Computed values

| compound | symmetry | system | theory | remark | result | lab value |
|---|---|---|---|---|---|---|
| CoCuAl2 | P2/m | - | DFT (PBEsol) | - | heat of formation -0.19 eV atom⁻¹ | - |
| K2Co4Zn2O7 | P4_2/mnm | - | PBE+U | - | average volume per atom 13.5 Å³/atom | - |
| TiMoSTe3 | P3m1 | - | rev-vdW-DF2 | - | average volume per atom 24.3 Å³/atom | - |
| Pb2WO5 | Pnma | - | HSE06@PBE | - | calculated min. direct gap 3.104 eV | Pb2WO5 (C2/c): band gap = 3.4 eV (powder, UV/Vis reflectance edge) |
| SnTi2TeS2Se3 | - | atomically thin sheet | r2SCAN meta-GGA | - | D(E) averaged from about 0.2 eV below to about 0.2 eV above E_F 0.225 states/eV per atom | - |
| ZrCl4 | P2/c | - | optB88-vdW | - | calculated electronic band gap 3.43 eV | - |
| Sb2STe2 | - | atomically thin sheet, -2.4% biaxial strain in its plane | DFT (PBE) | - | CBM depth below vacuum 4.15 eV | - |
| Sr2TiSnO6 | P4mm | - | DFT (PBE) | - | electron effective mass m* 3.28 m_e | - |
| K | Im-3m | - | AM05 | - | D(E) averaged from about 0.2 eV below to about 0.2 eV above E_F 0.650 states/eV per atom; Fermi velocity averaged over the Fermi surface 9.084 10⁵ m/s; direction-averaged ω_p 4.635 eV; product of resistivity and electron mean free path, averaged over directions 20.42 10⁻¹⁶ Ω m² | plasma energy = 3.9 eV |
| Na2CoRuO4 | C2/m | +1.6% biaxial strain in the (100) plane | DFT (PBE) | - | maximum first-shell Co–neighbour separation r_max 2.168 angstrom; ε_⊥ (normal to the (100) plane) -1.167 % | - |
| CoCu | P-6m2 | +1% uniaxial strain along [11-20] | CHGNet 0.3.0 (machine-learned potential) | - | energy relative to the unstrained structure 0.247 meV/atom; σ_uniaxial (tensile > 0) 0.769 GPa | - |
| Sn4SiGe3 | P3m1 | +3% biaxial strain in the (0001) plane, other dimensions held | LAK | - | D(E) averaged from about 0.2 eV below to about 0.2 eV above E_F 0.072 states/eV per atom | - |
| Tl2CdSnTe4 | I-42m | +0.75% uniaxial strain along [110] | DFT (PBE) | doubtful | electron effective mass m* 0.18 m_e | - |
| Ga2Al2PSb3 | Pm | +2.25% biaxial strain in the (001) plane, other dimensions held | PBE0 | - | calculated electronic band gap 0.96 eV | - |
| La4Y2O9 | C2/m | +1.6% biaxial strain in the (001) plane, other dimensions held | PET-OMAD-S (machine-learned potential) | doubtful: it relaxed to a cell whose proportions differ from the given one's by over 8% | energy relative to the unstrained structure 6.247 meV/atom; mean biaxial stress (tension positive) 3.984 GPa | - |
| MnPtSe2 | P-3m1 | - | DFT (PBE) | - | heat of formation -0.19 eV atom⁻¹ | - |
| SiO2 | Ima2 | - | rigid-ion Morse (force field) | doubtful | average volume per atom 19.0 Å³/atom | SiO2 (P3221): volume = 12.56 Å³/atom (diffraction) |
| MoO3 | Cmcm | +2.4% uniaxial strain along [001] | rev-vdW-DF2 | - | unit-cell parameter a 3.760 angstrom; length of lattice vector b 14.12 angstrom; cell parameter along the c axis 3.838 angstrom; calculated density 4.693 g/cc; mean distance to the closest neighbouring atom 1.809 angstrom; minimum first-shell coordination distance d_min of Mo 1.679 angstrom | unstrained MoO3 (Pnma): density = 4.7 g/cm³ (298 K) |
| PtAuIn2Ge2 | R-3m | - | SevenNet-l3i5 (machine-learned potential) | - | lowest q = 0 optical phonon frequency ν_opt (minus sign if imaginary) 24.82 1/cm | - |
| Ge2Sn3SiN8 | Pm | +0.75% biaxial strain in the (100) plane | r2SCAN meta-GGA | - | average volume per atom 14.2 Å³/atom | - |
| SnSSe | - | atomically thin sheet, +1.2% biaxial strain in its plane | DFT (PBEsol) | - | lowest q = 0 optical phonon frequency ν_opt (minus sign if imaginary) 132.7 1/cm | - |
| Ca3Ce3Sn2 | Pmmm | - | DFT (PBEsol) | - | heat of formation -0.28 eV atom⁻¹ | - |
| Ba4PbZr5O15 | Cmmm | - | MACE-MPA-0 (machine-learned potential) | - | average volume per atom 15.3 Å³/atom | - |
| ZrTaNbN3 | C2/c | -0.5% uniaxial strain along [001] | CHGNet 0.3.0 (machine-learned potential) | - | energy relative to the unstrained structure 0.079 meV/atom; σ_uniaxial (tensile > 0) -0.424 GPa | - |
| PtNiGeSi | P21 | -1.5% uniaxial strain along [100] | SCAN | - | D(E) averaged from about 0.2 eV below to about 0.2 eV above E_F 0.423 states/eV per atom | - |
| K5AgSe3 | P-62m | - | r²SCAN+rVV10 | - | electron effective mass m* 0.29 m_e | - |
| ordered In0.75Ga0.25N | Cm | +2.4% biaxial strain in the (001) plane, other dimensions held | HSE06 hybrid DFT | - | calculated min. direct gap 0.665 eV | - |
| EuFe9Ga2 | I4_1/amd | - | PBE+U | - | largest local spin magnetic moment μ_spin 6.720 μB | - |
| rock-salt AgF | Fm-3m | +2.4% uniaxial strain along [001], other dimensions held | revPBE | - | Fermi velocity averaged over the Fermi surface 2.184 10⁵ m/s | - |
| V5CN4 | R-3m | at 6 GPa | r2SCAN meta-GGA | - | ΔV/V_0 -1.748 % | - |
| Na2PtZn | P4/mmm | - | SevenNet-l3i5 (machine-learned potential) | - | lowest q = 0 optical phonon frequency ν_opt (minus sign if imaginary) 102.2 1/cm | - |
| MnTe | P6_3/mmc | +3% biaxial strain in the (11-20) plane | DFT (PBE) | - | Fermi velocity averaged over the Fermi surface 3.295 10⁵ m/s; largest local spin magnetic moment μ_spin 3.895 μB | MnTe (P63/mmc): ordered moment = 4.62 μB (for Mn, at 2 K, by neutron diffraction, on a single crystal) |